crystal & space group & system & functional & remark & V/N [A^3/atom] & measured \\
\hline
Ga$_3$Al$_2$AsSb$_4$ & Imm2, no. 44 & +1.5% uniaxial strain parallel to [010] & HSE06 & - & 28.0 & - \\
VNi5 & P-62m & - & BEEF-vdW & - & 11.2 & - \\
Si3Ge2Sn & I-4m2 & +2.4% uniaxial strain along [001] & PBEsol & - & 23.2 & - \\
TaRuCu$_4$ & F$\bar{4}$3m, no. 216 & - & r2SCAN & - & 12.5 & - \\
orthorhombic FeB$_4$ & - & - & PET-OMAD-S (machine-learned potential) & - & 7.0 & volume = 7.28 Å³/atom (diffraction) \\
Sr$_2$FeO$_2$F$_2$ & I4/mmm, no. 139 & -2.4% uniaxial strain parallel to [110] & HSE06 & - & 14.7 & - \\
Al$_4$NP$_2$As & Pmm2, no. 25 & - & r2SCAN & - & 17.9 & - \\
Mg$_3$Sc$_3$Zn$_2$Al & P$\bar{6}$2m, no. 189 & - & HSE06 & - & 20.3 & - \\
Pb2SnZnTe4 & Pm & - & MACE-MPA-0 (machine-learned potential) & - & 39.5 & - \\
ordered Sn$_{0.5}$Ge$_{0.25}$Si$_{0.25}$ & Fmm2, no. 42 & -1.5% (100) biaxial strain & PET-MAD-S 1.6 (machine-learned potential) & - & 28.9 & - \\
Mg4HgO5 & I4/m & - & PBEsol & - & 10.5 & - \\
LaPtSi & Fdd2 & - & r2SCAN+rVV10 & - & 22.0 & - \\
cubic BaSnO3 & Pm-3m & - & LDA & - & 13.7 & volume = 13.87 Å³/atom (diffraction) \\
rhombohedral double perovskite Ba$_2$BiSbO$_6$ & - & +1% (0001) biaxial strain & PBEsol+D3(BJ) & - & 15.8 & unstrained Ba2BiSbO6 (R-3): volume = 15.66 Å³/atom (diffraction) \\
sodalite-type Mg$_4$P$_6$N$_{12}$S & - & - & MACE-MPA-0 (machine-learned potential) & - & 12.3 & volume = 12.37 Å³/atom (diffraction) \\
ScZrGe & P4/nmm & - & LDA & - & 19.7 & - \\
Pb$_2$Sn$_2$HgS$_5$ & Cm, no. 8 & - & HSE06 & - & 26.0 & - \\
Cu2InBS4 & I-4 & - & r2SCAN & - & 17.5 & - \\
B2 PdCu & - & - & PBEsol+SOC & - & 13.0 & volume = 13.34 Å³/atom (diffraction) \\
RbCdBiF$_6$ & P312, no. 149 & - & PBEsol & - & 20.7 & - \\
GaAl$_3$N$_3$As & Pm, no. 6 & -0.8% uniaxial strain parallel to [100] & HSE06 & - & 13.0 & - \\
rock-salt InAs & - & - & GFN1-xTB (tight binding) & - & 19.6 & InAs (F-43m): volume = 27.79 Å³/atom (diffraction) \\
Zn5S4Te & R3m & at 4.5 GPa & PBEsol & - & 19.7 & - \\
Ba2SrZn3O6 & C2 & - & SevenNet-l3i5 (machine-learned potential) & - & 16.9 & - \\
In$_3$SbTe$_2$ & Immm, no. 71 & at 1.5 GPa & r2SCAN & - & 28.6 & - \\
In$_3$B$_2$As$_5$ & I$\bar{4}$m2, no. 119 & - & PBEsol & - & 21.5 & - \\
β-TaNO & P2$_1$/c, no. 14 & - & LDA & - & 10.4 & volume = 10.66 Å³/atom (diffraction) \\
InSn & P4/mmm, no. 123 & +1% uniaxial strain parallel to [100] & LDA & doubtful: the k-mesh, or the interpolation on it, may be too coarse & 25.6 & - \\
MgGeP$_2$O$_8$ & C2/m, no. 12 & - & SevenNet-0 (machine-learned potential) & - & 11.0 & - \\
Fr$_2$AgScBr$_2$Cl$_4$ & I4/mmm, no. 139 & - & r2SCAN+SOC & - & 30.9 & - \\
ZrS$_3$ & P2$_1$/m, no. 11 & - & rev-vdW-DF2 & - & 20.8 & - \\
Ga9NAs8 & P31m & +0.8% biaxial strain in the (10-10) plane & r2SCAN & - & 21.5 & - \\